First-principles data

Sr2HfZrO6 (Pmma) was studied in SevenNet-l3i5 (machine-learned potential), where its ΔE_f equals -3.32 eV atom⁻¹.
Li4SiCS6 (C2, No. 5) was studied in r²SCAN+D4 (remark: doubtful: it includes the strain energy of another functional's geometry), where its ΔE_f equals -0.87 eV atom⁻¹.
Within PET-OMat-S+D3(BJ) (machine-learned potential), B20 CoSi (P2_13, No. 198) (biaxially strained by +1.6% in the (111) plane) is found to have a frequency of the lowest Γ-point optical mode (negative values denote imaginary frequencies) of 186.5 cm-1.
Measurements on Fe3O4 (spinel, Fd-3m) find a saturation moment per atom of 0.6 μB. Within revPBE, Fe3O4 (F-43m, No. 216) is found to have a net magnetic moment μ of 1.29 Bohr magnetons per atom.
PbGe3Se2Te2 (C2/m, No. 12) was studied in PW91, where its calculated direct gap E_g,dir equals 0.298 eV.
In experiments on unstrained SnS1.25Se0.75 (alloy, P-3m1), the optical gap is 1.71 eV (300 K, piezoreflectance). Within GLLB-SC, Sn4S5Se3 (R3m, No. 160) (uniaxial [1-100] strain of -2.25%, laterally clamped) is found to have a calculated band gap E_g of 1.23 eV.
beta-Cu2HgI4 (I-42m) (-1.2% biaxial strain in the (100) plane) was studied in MACE-MPA-0 (machine-learned potential), where its E_strain equals 0.626 meV/atom and its average in-plane stress (tensile positive) equals -0.239 GPa.
In experiments on unstrained InSbSe3 (Pnma), the band gap is 0.92 eV (optical measurement). Within PBEsol+D3, InSbSe3 (R3m, No. 160) (biaxially strained by -1.5% in the (0001) plane) is found to have a calculated band gap E_g of 0.33 eV.
Within PBE+D3(BJ), In4Se3S (P3m1, No. 156) (under uniaxial strain of +1% in the [1-100] direction) is found to have an avg. transverse strain ε_T of -0.283 %.
Within r2SCAN, Zr2BiNaO6 (R3, No. 146) (+2% biaxial (10-10) strain at constant perpendicular cell length) is found to have a static ε_r of 38.6.
A 2D slab of SnBa2GeS4 was studied in LDA, where its calculated direct gap E_g,dir equals 0.567 eV.
A 2D slab of CdO was studied in LDA (remark: without LO-TO splitting), where its ω_max(Γ) equals 386 cm-1.